Q: What does HSE06 give for BaPtZn2Ga in I4mm (remark: without LO-TO splitting)?
A: The highest optical phonon frequency at Γ is 177 1/cm.

Q: What does r²SCAN give for YNiHgSn2 in I-4m2 (remark: without LO-TO splitting)?
A: The highest optical phonon frequency at Γ is 207 1/cm.

Task: estimate the PBEsol result for Ga4AlBN6 in R3 (+1% uniaxial strain along [0001]) (remark: without LO-TO splitting).
Answer: highest optical phonon frequency at Γ 772 1/cm

Task: estimate the PET-OMAD-S (machine-learned potential) result for RbScS2 in R-3m (remark: without LO-TO splitting).
Answer: highest optical phonon frequency at Γ 329 1/cm

Task: estimate the PBEsol result for CsScCdBr6 in P312 (on the lattice of CsScCdCl6) (remark: without LO-TO splitting).
Answer: highest optical phonon frequency at Γ 281 1/cm

Q: What does r²SCAN give for HfSn2GeO8 in Cmmm (remark: without LO-TO splitting)?
A: The highest optical phonon frequency at Γ is 804 1/cm.

Task: estimate the PBEsol result for NbWAlCu in Pmm2 (remark: without LO-TO splitting).
Answer: highest optical phonon frequency at Γ 360 1/cm

Q: What does PBEsol give for Ir4Cd4AlB in C2/m (remark: without LO-TO splitting)?
A: The highest optical phonon frequency at Γ is 705 1/cm.

Task: estimate the r²SCAN result for HfZrNi4B4 in Cmmm (+2.4% shear strain between [001] and [010]) (remark: without LO-TO splitting).
Answer: highest optical phonon frequency at Γ 694 1/cm

Q: What does PBEsol give for Ru2PtCuAl4 in C222 (remark: without LO-TO splitting)?
A: The highest optical phonon frequency at Γ is 459 1/cm.

Task: estimate the r²SCAN result for CaSnTi2O6 in Amm2 (remark: without LO-TO splitting).
Answer: highest optical phonon frequency at Γ 835 1/cm

Task: estimate the HSE06 result for Ag2In in Cmcm (+1.5% biaxial strain in the (001) plane) (remark: without LO-TO splitting).
Answer: highest optical phonon frequency at Γ 154 1/cm

Task: estimate the HSE06 result for Ga3Al2P2Sb3 in R3m (remark: without LO-TO splitting).
Answer: highest optical phonon frequency at Γ 390 1/cm

Q: What does PBEsol0 give for ZrAuAl in F-43m (remark: without LO-TO splitting)?
A: The highest optical phonon frequency at Γ is 270 1/cm.

Task: estimate the PET-OMat-S (machine-learned potential) result for RbMgP in P4/nmm (remark: without LO-TO splitting).
Answer: highest optical phonon frequency at Γ 329 1/cm

Task: estimate the PBEsol result for Sc3Sb2S in Immm (on the lattice of Sc3As2S) (remark: without LO-TO splitting).
Answer: highest optical phonon frequency at Γ 375 1/cm

Q: What does r²SCAN give for alpha-quartz SiO2 in P3221 (+1% uniaxial strain along [0001]) (remark: without LO-TO splitting)?
A: The highest optical phonon frequency at Γ is 1165 1/cm.
In experiments on unstrained SiO2 (P3221), the highest zone-centre phonon is 1157 cm⁻¹ (1.5 K, infrared reflectivity fit).

Q: What does r²SCAN give for shcherbinaite (V2O5) (+4.5% uniaxial strain along [010], other dimensions held) (remark: without LO-TO splitting)?
A: The highest optical phonon frequency at Γ is 1042 1/cm.
As measured, unstrained V2O5 (layered V2O5 (PDF 41-1426), Pmmn) has a highest zone-centre phonon of 996 cm⁻¹ (powder, operando Raman spectroscopy).

Q: What does r²SCAN give for SrPbCdO2Br2 in Cm (remark: without LO-TO splitting)?
A: The highest optical phonon frequency at Γ is 512 1/cm.

Task: estimate the rVV10 result for Hf2TiS4Se2 in P3m1 (remark: without LO-TO splitting).
Answer: highest optical phonon frequency at Γ 318 1/cm

Task: estimate the PET-OMAD-S (machine-learned potential) result for SrPbSSe in R3m (remark: without LO-TO splitting).
Answer: highest optical phonon frequency at Γ 194 1/cm

Q: What does PBEsol give for B4PAsSb2 in Amm2 (remark: without LO-TO splitting)?
A: The highest optical phonon frequency at Γ is 694 1/cm.

Q: What does r2SCAN+D3(BJ) give for Sn3TiS7Te in P3m1 (remark: without LO-TO splitting)?
A: The highest optical phonon frequency at Γ is 365 1/cm.

Task: estimate the PET-MAD-S 1.6 (machine-learned potential) result for Sb4AlN5 in I-4m2 (remark: without LO-TO splitting).
Answer: highest optical phonon frequency at Γ 671 1/cm

Q: What does HISS give for CsMg4PAs2 in P4/mmm (at 3 GPa) (remark: without LO-TO splitting)?
A: The highest optical phonon frequency at Γ is 346 1/cm.

Q: What does SevenNet-0+D3(BJ) (machine-learned potential) give for Be2Sn2P3As in C2 (remark: without LO-TO splitting)?
A: The highest optical phonon frequency at Γ is 569 1/cm.

Q: What does PET-OMAD-S (machine-learned potential) give for CdRh2In in Fm-3m (remark: without LO-TO splitting)?
A: The highest optical phonon frequency at Γ is 191 1/cm.

Task: estimate the rVV10 result for Lu2PbF2 in R-3m (remark: without LO-TO splitting).
Answer: highest optical phonon frequency at Γ 311 1/cm

Q: What does PET-OMAD-S (machine-learned potential) give for Mo2AuC in P63/mmc (remark: without LO-TO splitting)?
A: The highest optical phonon frequency at Γ is 665 1/cm.

Q: What does PBEsol give for Sr2SnO3Se in Ama2 (remark: without LO-TO splitting)?
A: The highest optical phonon frequency at Γ is 633 1/cm.

Q: What does r²SCAN give for InGa5Bi6 in P3m1 (remark: without LO-TO splitting)?
A: The highest optical phonon frequency at Γ is 186 1/cm.

Q: What does PBEsol give for Re5Ga in Cmmm (remark: without LO-TO splitting)?
A: The highest optical phonon frequency at Γ is 212 1/cm.